DFT results

compound & symmetry & system & method & remark & conduction-band effective mass [m_0] & experiment \\
\hline
InP & - & +1.5% uniaxial strain along [001] & rev-vdW-DF2 & doubtful: the gap is so narrow that the bands may be inverted & 0.02 & unstrained InP (F-43m): electron mass = 0.078 m_e (Γ valley) \\
ordered In$_{0.5}$Ga$_{0.5}$N & R3m, No. 160 & on the lattice of InAlN2 & PBEsol & - & 0.05 & - \\
defect chalcopyrite ZnGa$_2$S$_4$ & - & - & PBE+D4 & - & 0.22 & - \\
BaSrNBr & P2/m, No. 10 & - & GLLB-SC & doubtful & 0.57 & - \\
AlBP$_2$ & P3m1, No. 156 & -1% biaxial strain in the (11-20) plane & r²SCAN & - & 0.29 & - \\
CaZn$_2$O$_3$ & I4/mmm, No. 139 & - & PBE & - & 0.20 & - \\
MgO & - & -3.6% biaxial strain in the (111) plane, other dimensions held & PBE & - & 0.35 & - \\
stishovite (SiO$_2$) & P4$_2$/mnm, No. 136 & - & r²SCAN & - & 0.44 & SiO2 (amorphous): electron mass = 0.5 m_e (film, tunnelling effective mass, thermally grown thin oxide, Fowler-Nordheim tunnelling) \\
marcasite-type RuAs2 & Pnnm & - & PBEsol & - & 0.70 & - \\
Sr$_3$Ga$_3$SiGe$_2$H$_3$ & R3, No. 146 & - & r²SCAN & - & 0.27 & - \\
B$_3$NP$_2$ & Imm2, No. 44 & - & PBE & - & 0.38 & - \\
ZnO & F-43m & +1.2% uniaxial strain along [110] & PBE & - & 0.12 & unstrained ZnO (wurtzite, P63mc): electron mass = 0.27 m_e \\
MgGeN2 & R-3m & - & PW91 & - & 0.40 & - \\
GaAlO$_3$ & R3m, No. 160 & - & LDA & doubtful: it relaxed to a cell whose proportions differ from the given one's by over 8% & 0.32 & - \\
TiSi2C3 & I-4m2 & - & GLLB-SC & doubtful & 1.90 & - \\
NaCl-type CaSe & - & -2% biaxial strain in the (001) plane & PBE & doubtful & 0.37 & - \\
rock-salt NaBr & - & - & LDA & - & 0.30 & - \\
KCdBi & P4/nmm & - & mBJ & doubtful: the gap is so narrow that the bands may be inverted & 0.19 & - \\
KAsS$_2$ & R$\bar{3}$m, No. 166 & - & PBE & - & 0.22 & - \\
GaB$_2$N$_2$P & I$\bar{4}$m2, No. 119 & - & PBEsol & doubtful & 0.40 & - \\
Ga$_2$InN$_3$ & I$\bar{4}$m2, No. 119 & - & PBEsol & - & 0.09 & - \\
TiSi$_3$C$_4$ & P3m1, No. 156 & - & GFN1-xTB (tight binding) & - & 1.77 & - \\
wurtzite ZnS & P63mc & - & PBE+D3 & - & 0.18 & electron mass = 0.28 m_e (experimental value quoted from Madelung's 1992 compilation) \\
MgHgSeTe & R3m, No. 160 & - & PBE & doubtful: the gap is so narrow that the bands may be inverted & 0.03 & - \\
2H-SnS2 & P-3m1 & - & LDA (VWN) & - & 0.36 & - \\
ordered Ge$_{0.25}$Si$_{0.75}$ & P3m1, No. 156 & - & AM05 & - & 0.28 & - \\
ordered In$_{0.5}$Al$_{0.5}$P & P3m1, No. 156 & - & r²SCAN+rVV10 & - & 0.36 & - \\
rock-salt NaF & Fm$\bar{3}$m, No. 225 & - & PBE+D3 & - & 0.56 & - \\
InAl$_2$PAs$_2$ & I$\bar{4}$m2, No. 119 & - & LDA & - & 0.11 & - \\
NaNCO & R3m, No. 160 & +0.75% biaxial strain in the (0001) plane & PBEsol & - & 0.65 & - \\
half-Heusler TiNiGe & F$\bar{4}$3m, No. 216 & - & PBEsol & - & 0.88 & - \\
ZnTe & - & +2% uniaxial strain along [111] & PBE & - & 0.09 & unstrained ZnTe (cubic, F-43m): electron mass = 0.122 m_e \\